First-principles data

Q: What does GGA-PBEsol give for HfO₈Zr₃ (Pmm2, #25)?
A: The calculated smallest direct gap is 4.184 eV.

Task: estimate the DFT-LDA result for BaO₃Ti (I4/m, #87) ((001) biaxial strain, ε = +2%).
Answer: calculated smallest direct gap 2.507 eV
In experiments on unstrained BaO3Ti (P4mm), the smallest direct gap is 3.05 eV (298 K, optical absorption).

Q: What does DFT-LDA give for Mg3P2 (P-3m1)?
A: The calculated smallest direct gap is 1.712 eV.
In experiments on Mg3P2 (Ia-3), the band gap is 1.6 eV (approximate value).

Task: estimate the GLLB-SC result for a sheet of Bi4O3Te3.
Answer: calculated smallest direct gap 1.247 eV

Task: estimate the HSEsol result for BiClTe (P6₃mc, #186) (+1.5% [0001] uniaxial strain, lateral dimensions fixed).
Answer: calculated smallest direct gap 1.807 eV
In experiments on BiClTe (P63mc), the band gap is 0.77 eV (an absorption edge that doping may raise slightly, at 5 K, by infrared transmission, on thin flakes).

Task: estimate the SCAN result for Tl2SeBr6 (Fm-3m).
Answer: calculated smallest direct gap 2.218 eV

Q: What does DFT-LDA give for B₂In₅N₇ (R3m, #160) (remark: doubtful: the gap is so narrow that the bands may be crossed or inverted)?
A: The calculated smallest direct gap is 0.132 eV.

Q: What does PBE+D3(BJ) give for AlN (P6₃/mmc, #194) (initial structure: NiAs type)?
A: The calculated smallest direct gap is 5.085 eV.
Experimentally, AlN (F-43m) has a smallest direct gap of 5.93 eV (film, spectroscopic ellipsometry).

Q: What does HSEsol give for As₄Ca₃In₂ (Pnnm, #58) ((010) biaxial strain, ε = +1.5%)?
A: The calculated smallest direct gap is 0.719 eV.

Task: estimate the HSE06@PBE result for AsBi₃Ca₂Mg₄ (Cm, #8).
Answer: calculated smallest direct gap 1.010 eV

Q: What does PBE+D3(BJ) give for MgO₃Sn (R32, #155)?
A: The calculated smallest direct gap is 2.432 eV.

Task: estimate the RPBE result for LuO₄Ta (P-4m2, #115) (using the ScTaO₄ cell parameters).
Answer: calculated smallest direct gap 2.675 eV